Computed values

HSE06 run on KNaYScTe4 in P2/m finished: volume = 32.7 Å³/atom
r2SCAN run on In5N4P in R3m, at 20 GPa finished: volume = 15.2 Å³/atom
BLYP run on Zr2Zn3Ga in Pmm2 finished: volume = 18.0 Å³/atom
PET-OMat-S (machine-learned potential) run on AgCuMn2O4 in P-6m2 (remark: not the ground state) finished: volume = 12.6 Å³/atom
PET-OMAD-S (machine-learned potential) run on AgAu2TeSe3I in Cm, uniaxial [001] strain of +3% finished: volume = 27.3 Å³/atom
r2SCAN+D3(BJ) run on TiSn3S6Te2 in P3m1, uniaxial [11-20] strain of -1.5% finished: volume = 24.1 Å³/atom
PBEsol run on ZnGePSb in Cc finished: volume = 23.5 Å³/atom
PET-OMAD-S (machine-learned potential) run on SrAgIn2 in R3m finished: volume = 27.6 Å³/atom
MACE-MPA-0 (machine-learned potential) run on VWRhAu in Pmmm finished: volume = 15.2 Å³/atom
SevenNet-l3i5+D3(BJ) (machine-learned potential) run on Mg2ZnN2 in I4/mmm finished: volume = 11.9 Å³/atom
BEEF-vdW run on MgSc2O4 in Imma finished: volume = 12.2 Å³/atom
PBEsol run on lutetium disilicate (Lu2Si2O7) in P21/c finished: volume = 12.4 Å³/atom; vs experimental value: Lu2Si2O7 (C2/m): volume 12.51 Å³/atom (293 K, diffraction)